DFT results

manganese platinum antimonide (MnPtSb) (F$\bar{4}$3m, #216)
functional: PBE
formation enthalpy: -0.3 eV/atom

intermetallic RaPb$_3$ (P6$_3$/mmc, #194)
functional: PBEsol
formation enthalpy: -0.3 eV/atom

dysprosium aluminate (P6$_3$/mmc, #194)
functional: r2SCAN
formation enthalpy: -3.5 eV/atom
lab value: DyAlO3 (perovskite, Pnma): formation enthalpy = -1794.6 kJ/mol, or -3.72 eV/atom (298 K)

barium platinum germanide (BaPt$_2$Ge$_2$) (P4/nmm, #129)
functional: r2SCAN
formation enthalpy: -0.8 eV/atom

silver gold bromide (AgAuBr$_2$) (Ibam, #72)
functional: vdW-DF-cx
formation enthalpy: -0.2 eV/atom

lanthanum copper zinc arsenide (LaCuZnAs$_2$) (P3m1, #156)
functional: r2SCAN+rVV10
formation enthalpy: -0.8 eV/atom

TaLuPbBaO$_6$ (R3, #146)
functional: r2SCAN
formation enthalpy: -3.0 eV/atom

potassium holmium titanium oxide (KHoTi$_2$O$_6$) (Pmc2$_1$, #26)
functional: r2SCAN
formation enthalpy: -3.3 eV/atom

In2(BF4)F (Pnnm)
functional: r2SCAN
formation enthalpy: -2.5 eV/atom

GePBr$_7$ (R3, #146)
functional: r2SCAN+rVV10
formation enthalpy: -0.4 eV/atom

ThIr2PtB2 (Cmmm)
functional: r2SCAN+rVV10
formation enthalpy: -0.7 eV/atom

intermetallic NaLi$_5$Sn$_2$ (I4$_1$/amd, #141)
functional: r2SCAN
formation enthalpy: -0.4 eV/atom

Ca3In2P4 (Pnnm)
functional: r2SCAN+rVV10
formation enthalpy: -1.0 eV/atom

intermetallic KBi (Pmma, #51)
functional: r2SCAN+rVV10
formation enthalpy: -0.5 eV/atom

Rb2PdPb6 (P-62m)
functional: r2SCAN+rVV10
formation enthalpy: -0.2 eV/atom

In2Se3 (C2/m)
functional: r2SCAN
formation enthalpy: -0.7 eV/atom
lab value: In2Se3 (R3m): formation enthalpy = -275.8 kJ/mol, or -0.5717 eV/atom (recommended value from an assessment of experiments)

rubidium magnesium aluminum fluoride (RbMgAlF$_6$) (Imma, #74)
functional: r2SCAN+rVV10
formation enthalpy: -3.8 eV/atom

potassium sodium chloride (KNaCl$_2$) (P4/mmm, #123)
functional: r2SCAN+rVV10
formation enthalpy: -2.2 eV/atom

intermetallic Cs$_2$Au (Fm$\bar{3}$m, #225)
functional: r2SCAN
formation enthalpy: -0.2 eV/atom

LuSeS$_2$ (Cmcm, #63)
functional: vdW-DF3-opt2
formation enthalpy: -1.3 eV/atom

barium rhodium hydride (BaRhH$_3$) (Pm$\bar{3}$m, #221)
functional: r2SCAN
formation enthalpy: -0.5 eV/atom

thorium tungstate (I$\bar{4}$, #82)
functional: r2SCAN
formation enthalpy: -2.8 eV/atom
lab value: ThW2O8 (phase not stated): formation enthalpy = -710.8 kcal/mol

calcium platinum silicide (CaPtSi) (P$\bar{6}$m2, #187)
functional: PBEsol
formation enthalpy: -0.9 eV/atom

intermetallic Pt$_3$CdGa$_2$ (P6/mmm, #191)
functional: r2SCAN
formation enthalpy: -0.6 eV/atom